- orthorhombic LaSO (Cmce, No. 64), substitutional N on the S site, dopant: N, 12.5%: AM05 (remark: doubtful) calculated widest band gap in the vicinity of the Fermi level 0.932 eV; vs experimental value: undoped LaSO (Cmce): band gap = 2.56 eV (powder, diffuse reflectance)
- rock-salt ZnO (Fm-3m): r²SCAN volume per atom 9.7 A^3/atom; vs experimental value: ZnO (P63mc): volume = 11.90 Å³/atom (298 K, diffraction)
- orthorhombic ordered Ga0.5Al0.5N(100) surface (Pmn2_1, No. 31), film thickness 9.5 Å: GGA-PBE CBM depth below vacuum 3.53 eV
- rhombohedral Y2ScInN4(11-20) surface (R3m, No. 160), film thickness 5.0 Å: GGA-PBEsol surface energy per unit area 2.41 J m⁻²
- cubic BTO: PET-OMAD-S (machine-learned potential) polycrystalline longitudinal elastic wave velocity vl 7.176 km/s, S-wave velocity of the polycrystalline material 4.227 km/s, Debye temperature (elastic) 600.1 K; vs experimental value: BaTiO3 (P4mm): longitudinal speed of sound = 5.3 km/s (piezoelectric transducer material), transverse speed of sound = 2.9 km/s
- cubic aluminum (Fm-3m, No. 225), Hg substitutional, on 1 of 27 sublattice sites: r²SCAN DOS near EF (about ±0.4 eV) 0.355 states/eV per atom
- Ge2N2O (Cmc21): GGA-PBE volume per atom 14.3 A^3/atom; vs experimental value: volume = 13.68 Å³/atom (diffraction)
- Ca2PbSnO6 (C2/m): LAK (remark: doubtful: it includes the strain energy of another functional's geometry) enthalpy of formation -2.23 eV atom⁻¹
- trigonal Si3CGe2(11-20) surface (P3m1, No. 156), film thickness 3.6 Å: GGA-PBEsol CBM depth below vacuum 4.41 eV
- PdNiSi (P3m1): LDA (remark: doubtful: it includes the strain energy of another functional's geometry) enthalpy of formation -0.53 eV atom⁻¹
- HfZrGe2O8 (P422): MACE-MPA-0 (machine-learned potential) K0 223 GPa
- MnO (R-3m): GGA-PBEsol calculated widest band gap in the vicinity of the Fermi level 0.886 eV, calculated HOMO-LUMO gap 0.886 eV; vs experimental value: MnO (Fm-3m): band gap = 3.7 eV